First-principles data

Task: estimate the DFT (PBEsol) result for NaLi2BrI2 (I4/mmm, No. 139).
Answer: static permittivity 15.7

Task: estimate the r2SCAN meta-GGA result for KCuCl2 (I-42d) (+1.5% biaxial strain in the (001) plane, other dimensions held).
Answer: static permittivity 10.9

Q: What does r2SCAN meta-GGA give for K2PdSe2 (Cmc21, No. 36)?
A: The static permittivity is 9.2.

Q: What does DFT (PBEsol) give for Sr2BaPbS4 (P2/m, No. 10)?
A: The static permittivity is 24.2.

Task: estimate the DFT (PBEsol) result for AgAlC4N4 (P-43m, No. 215).
Answer: static permittivity 3.1

As measured, CaMoO4 (scheelite, tetragonal, I41/a) has a static permittivity of 10.79 (ceramic, microwave dielectric measurement).
Task: estimate the DFT (PBEsol) result for calcium molybdate (P2/c, No. 13) (remark: doubtful: it relaxed to a cell whose proportions differ from the given one's by over 8%).
Answer: static permittivity 13.8

Task: estimate the DFT (PBEsol) result for ScVO4 (Cmcm).
Answer: static permittivity 14.6

Task: estimate the r²SCAN+D3(BJ) result for Sr2CdMoO6 (I4/m).
Answer: static permittivity 33.2

Q: What does DFT (PBEsol) give for LaSbO4 (C2/c)?
A: The static permittivity is 15.0.

Q: What does DFT (PBEsol) give for B3As2Sb (Imm2) (+2.4% biaxial strain in the (010) plane, other dimensions held) (remark: doubtful)?
A: The static permittivity is 11.1.

Task: estimate the DFT (PBEsol) result for RbRhS2 (P-3m1, No. 164) (remark: doubtful).
Answer: static permittivity 12.1

Task: estimate the DFT (PBEsol) result for BaAlGaSe4 (Ama2) (+1.5% uniaxial strain along [001]).
Answer: static permittivity 9.5

Q: What does r2SCAN meta-GGA give for Cs2GaF5 (P4/mmm, No. 123)?
A: The static permittivity is 5.8.

Task: estimate the DFT (PBEsol) result for Ca3S2Te (P-3m1, No. 164).
Answer: static permittivity 12.6

As measured, BiVO4 (C2/c) has a static permittivity of 68 (ceramic, microwave frequency).
Q: What does r²SCAN+D3(BJ) give for tetragonal scheelite bismuth vanadate (I41/a, No. 88)?
A: The static permittivity is 61.3.

Task: estimate the DFT (PBEsol) result for Ga2Al3N5 (R3m).
Answer: static permittivity 9.2